First-principles data

Crystal, Space group, Case, Theory, Remark, Result, lab value
AgPbSeF, "P4/nmm, #129", -1% isotropic strain within the (001) plane, HSE06, -, computed bandgap energy 1.99 eV, -
Ba₂Li₂HfS₅, "C2/m, #12", -, r2SCAN, -, enthalpy of formation -2.03 eV per atom, -
Ta₃Zr₂Fe₂, "C2/m, #12", -, PBEsol, -, volume per atom 17.0 A^3/atom, -
In₄NAs₃, "P3m1, #156", +2% strain applied along the [0001] axis, r2SCAN, -, computed bandgap energy 0.00 eV, -
NaGaO₂, "R-3m, #166", -, PBEsol, -, volume per atom 12.4 A^3/atom, NaGaO2 (Pna21): volume = 13.12 Å³/atom (diffraction)
CaInSn, "P6₃/mmc, #194", -, SG4, -, enthalpy of formation -0.47 eV per atom, -
C₄H₁₂Br₄FeAs, "F-43m, #216", -, rVV10, -, electron effective mass m* 8.38 m0, -
Ti3Ru, Fm-3m, at 10 GPa, BEEF-vdW, doubtful, volume per atom 14.8 A^3/atom, -
MgVO₂, "C2/m, #12", -, PBEsol, -, lattice constant a 4.933 Å; cell parameter along the b axis 3.002 Å; unit-cell parameter c 5.307 Å; calculated density 4.794 g cm⁻³; mean NN distance 2.061 Å; cell angle beta (conventional cell) 109.0 °, -
GdRhGa, P-62m, -, r2SCAN, -, electronic density of states near the Fermi level (within about 0.2 eV) 0.586 states/eV per atom; spin polarisation near the Fermi level -1.55 %; largest single-site spin moment (m_max) 6.839 μ_B, -
2H delafossite CuAlO₂, -, +1% isotropic strain within the (10-10) plane, HSE06, -, "computed lowest direct band-gap energy E_dir 3.974 eV; energy difference ΔE with respect to the unstrained lattice 2.792 meV/atom; average in-plane normal stress (+ tensile, − compressive) 4.596 GPa", -
LaLuV₂O₈, "I-4m2, #119", -0.8% isotropic strain within the (100) plane, MACE-MPA-0 (machine-learned potential), -, "energy difference ΔE with respect to the unstrained lattice 1.708 meV/atom; average in-plane normal stress (+ tensile, − compressive) -2.422 GPa", -
B2 MgLa, "Pm-3m, #221", -, PBEsol, -, volume per atom 29.8 A^3/atom, volume = 31.29 Å³/atom (diffraction)
NiGe2SeTe2, I4/mmm, -, PBEsol, not the ground state; doubtful, frequency of the lowest Γ-point optical mode (negative values denote imaginary frequencies) -93.31 cm⁻¹, -
Ba₃MoS₆, "C2/m, #12", -, PET-MAD-S 1.6 (machine-learned potential), -, frequency of the lowest Γ-point optical mode (negative values denote imaginary frequencies) -86.82 cm⁻¹, -
Pb₃STeSe, "C2/m, #12", "(100) in-plane biaxial strain of +2.4%, no out-of-plane cell relaxation", PBEsol, doubtful, hole effective mass mh* harmonically averaged over directions 0.133 m0, -
SrAs₂Se₃S, "P1, #1", "P1 site ordering, fraction of unlike pairs = 54%", r2SCAN, -, volume per atom 28.9 A^3/atom, -
Cu3Al, P63/mmc, -2.25% biaxial strain in the (10-10) plane, PET-MAD-S 1.6 (machine-learned potential), -, "energy difference ΔE with respect to the unstrained lattice 9.828 meV/atom; average in-plane normal stress (+ tensile, − compressive) -5.942 GPa", -
Pd2Sn3, P-3m1, -, BEEF-vdW, -, electronic density of states near the Fermi level (within about 0.2 eV) 0.458 states/eV per atom, -
Ga₂SSeTe, "Cm, #8", -, r2SCAN, -, transverse wave speed cT in a polycrystalline solid 2.068 km s⁻¹; Debye temperature from elastic wave velocities 228.5 K, -
ordered Mg₀.₅Zn₀.₅O, "P3m1, #156", -, r2SCAN, -, computed bandgap energy 2.29 eV, "Mg0.5Zn0.5O (alloy): band gap = 4.5 eV (film, metastable solid solution)"
Ca₂Mo₂NO₅, "P4/mmm, #123", cell parameters taken from Sr₂Mo₂NO₅, PBEsol, -, electronic density of states near the Fermi level (within about 0.2 eV) 0.243 states/eV per atom, -
1T-ZrTe₂, "P-3m1, #164", -, LDA+SOC, -, electronic density of states near the Fermi level (within about 0.2 eV) 0.341 states/eV per atom; mean magnitude of the group velocity on the Fermi surface 4.419 10⁵ m/s, -
Au₃Cu₂, "R-3m, #166", -, HISS, -, electronic density of states near the Fermi level (within about 0.2 eV) 0.223 states/eV per atom, -
LuCuO₃, "R-3c, #167", cell parameters taken from LaCuO₃, PBEsol, -, electronic density of states near the Fermi level (within about 0.2 eV) 0.288 states/eV per atom, -
Ca₄Hf₃O₁₀, "I4/mmm, #139", -, MACE-MPA-0 (machine-learned potential), -, enthalpy of formation -3.36 eV per atom, -
VNi₆Ge₆, "P6/mmm, #191", -, MACE-MPA-0 (machine-learned potential), without LO-TO splitting, highest-frequency Γ mode without LO–TO splitting 339 cm⁻¹, -
FePdPt₂Ni₄, "P-4m2, #115", pressure: 3 GPa, mBEEF, -, magnetic moment per atom 0.92 μB per atom, -
AgCo₃Al₄, "P4/mmm, #123", -, BLYP, -, electronic density of states near the Fermi level (within about 0.2 eV) 0.489 states/eV per atom, -
D03 Mn₃Ga, -, +2% isotropic strain within the (111) plane, PBEsol, -, "energy difference ΔE with respect to the unstrained lattice 9.636 meV/atom; average in-plane normal stress (+ tensile, − compressive) 6.791 GPa", -
Y₂Ni₃SnGe₄, "P-4m2, #115", -, HSE06, -, enthalpy of formation -0.61 eV per atom, -
BaNa2GeSSe3, Cm, -, r2SCAN, -, electron effective mass m* 0.50 m0, -